Task: estimate the hybrid DFT (HSE06) result for LaAsO3 (No. 62).
Answer: calculated energy band gap 4.23 eV

Task: estimate the DD-RSH-CAM with spin-orbit coupling result for gallium aluminum nitride (Ga2AlN3) (No. 36).
Answer: calculated energy band gap 4.59 eV
Measurements on Ga2AlN3 (alloy, P63mc) find a band gap of 4.09 eV (film, photoluminescence peak).

Q: What does r²SCAN+U give for cobalt iron vanadium oxide (CoFe3V2O10) (No. 5)?
A: The atomic volume is 12.2 Å³/atom.

Q: What does DFT (r2SCAN) give for LiMn6In2Sn4 (Amm2)?
A: The magnetization M is 0.00 μB/atom.

Task: estimate the r²SCAN+rVV10 result for thallium barium lead telluride (Tl2BaPbTe4) (No. 121).
Answer: atomic volume 34.5 Å³/atom

Task: estimate the hybrid DFT (HSE06) result for lithium borohydride (No. 186).
Answer: calculated Eg^dir 8.21 eV

Task: estimate the DFT (r2SCAN) result for Li2Mg4GeAs2 (P3m1).
Answer: density ρ 3.03 g/cc, formation energy with respect to competing phases 12 meV atom⁻¹ and cohesion energy 2.88 eV/atom

Q: What does DFT (r2SCAN) give for UW2B6 (R-3m) (remark: the magnetic order is undecided)?
A: The magnetization M is 0.12 μB/atom.